First-principles data

crystal  symmetry  system  theory  remark  result  measured
Na6O2BrCl  Fm-3m  S substituting for Cl, 1 in 4  DFT-PBE  -  total spin moment per cell 1 μB; maximum local spin moment 0.181 μB  -
La2PI2  P-3m1  2D form, 2 layers  PBE+D3  -  electron work function 4.30 eV  -
IrCo2Ni  Pmmm  (110) facet, 4.2 Å film  DFT-r2SCAN  not the ground state  mean density of states in a window of roughly ±0.2 eV centred on E_F 1.059 states/eV per atom; spin polarization around the Fermi energy -58.45 %; maximum local spin moment 2.102 μB  -
ZnCd2Se2Te  P3m1  (11-20) facet, 4.4 Å film  DFT-PBE  -  calculated min. direct gap 1.971 eV  -
TiNbSi4  Amm2  neutral silicon vacancy defect (v_Si) (site 2 of 4), 30-atom cell, from the pure elements  SevenNet-l3i5 (machine-learned potential)  -  defect formation energy 0.98 eV  -
ordered Ta0.5Nb0.5Al3  Cmmm  neutral aluminum vacancy defect (v_Al) (site 1 of 3), 32-atom cell, from the pure elements  PET-MAD-S 1.6 (machine-learned potential)  -  defect formation energy 2.01 eV  -
ordered Hf0.5Ti0.5SeTe  P3m1  neutral titanium-on-hafnium antisite defect (Ti_Hf), 24-atom cell, from the pure elements  SevenNet-0 (machine-learned potential)  doubtful: it includes the strain energy of another functional's geometry  defect formation energy 0.34 eV  -
Pt2NiCuAl5  P3m1  (11-20) facet, 6.1 Å film  DFT-r2SCAN  -  electron work function 4.64 eV  -
ordered W0.5Mo0.5STe  Pm  2D form, 1 layer  optB88-vdW  -  electron work function 5.02 eV  -
ordered Cd0.25Zn0.75O  Cm  (010) facet, 5.0 Å film  PBE0@PBE  -  calculated min. direct gap 3.638 eV  Cd0.25Zn0.75O (alloy, P63mc): band gap = 2.46 eV (film, near-band-edge luminescence)
1T-SnSe2  P-3m1  sheet, 3 layers  r2SCAN+rVV10  -  ionization potential (IP) 6.24 eV  -
B1 scandium monoselenide  -  (001) facet, 10.9 Å film  DFT-PBE  -  electron work function 3.26 eV  -
Ti2TaPd3Ge3  Amm2  -  DFT-r2SCAN  -  volume per atom 15.6 Å^3/atom  -
Ba3P4  Fdd2  (010) facet, 4.6 Å film  DFT-r2SCAN  -  surface formation energy 0.52 J m-2  -
Mg3CdZn2O6  P3m1  neutral zinc vacancy defect (v_Zn) (site 1 of 2), 36-atom cell, from the pure elements  DFT (LDA)  -  defect formation energy 5.93 eV  -
YLuCl6  -  Te substituting for Cl in a sheet, 1 in 24  HSE03  -  calculated widest gap in the density of states around E_F 2.593 eV; calculated electronic gap between occupied and empty levels 1.662 eV; total spin moment per cell 1 μB; maximum local spin moment 0.490 μB  -
PdCo2Si6  P-3m1  (10-10) facet, 13.1 Å film  optB86b-vdW  doubtful: it includes the strain energy of another functional's geometry  surface formation energy 1.81 J m-2  -
monoclinic hafnium(IV) oxide  -  (010) facet, 10.3 Å film  HSE06@PBE  -  electron affinity (EA) 1.55 eV  HfO2 (phase not stated): electron affinity = 2.5 eV
ordered AlAs0.25P0.5Sb0.25  Cm  -  LAK  doubtful: it includes the strain energy of another functional's geometry  formation energy referenced to the Cm phases of Al4As3Sb and Al4P3Sb -1.165 meV per atom  -
rhombohedral SbI3  R-3  sheet, 1 layer  rev-vdW-DF2  -  electron affinity (EA) 4.16 eV  -
HfSiO4  Cmmm  Ga substituting for Si, 1 in 4  DFT-PBEsol  -  unit cell dimension a 6.387 Å; lattice parameter b 6.516 Å; lattice parameter c 2.999 Å; mean dopant-site bond length (CN = 6) 2.035 Å; change in average atomic volume 2.981 %  -
HfNiSi  -  thin (110)-oriented layer, about 10 Å thick (on the ordered crystal's own axes)  DFT-PBE  -  electron work function 4.03 eV  -
SnGe2SeTe2  P3m1  neutral tellurium vacancy defect (v_Te) (6-fold site), 24-atom cell, from the pure elements  DFT-PBEsol  -  defect formation energy 1.85 eV  -
InGaS3  R3c  neutral gallium vacancy defect (v_Ga), 40-atom cell  DFT-HSE06  doubtful  total spin moment per cell 3 μB  -
BiSb3Se2Te4  -  2D form  DFT-PBEsol  -  ionization potential (IP) 5.07 eV  -
zinc-blende SiGe  F-43m  (110) surface, 15.7 Å film, hydrogen-capped  DFT (LDA)  -  electron affinity (EA) 3.74 eV  -
dipotassium hexafluorotitanate  P-3m1  (10-10) facet, 20.2 Å film  PET-MAD-S 1.6 (machine-learned potential)  -  surface formation energy 0.28 J m-2  -
Li6SbBi  R-3m  Te substituting for Bi, under -0.5% of biaxial strain in the (0001) plane ({111} on the underlying cubic axes), 1 in 4  DFT-HSE06  doubtful  calculated widest gap in the density of states around E_F 0.907 eV; total spin moment per cell 0.250 μB; maximum local spin moment 0.009 μB  -
GaAl2As3  Cm  -  B3LYP  -  calculated widest gap in the density of states around E_F 2.619 eV; calculated electronic gap between occupied and empty levels 2.619 eV  -
zirconium nickel stannide half-Heusler  -  -  DFT-PBEsol  -  volume per atom 18.6 Å^3/atom  volume = 19.04 Å³/atom (diffraction)
PtNiGe2  Pmn21  (010) surface, 16.7 Å film  PW91  -  electron work function 4.67 eV  -
Co3Ag  Pmmn  -  PET-OMat-S (machine-learned potential)  -  shear modulus (VRH average) 46.41 GPa; E_Hill 126.0 GPa  -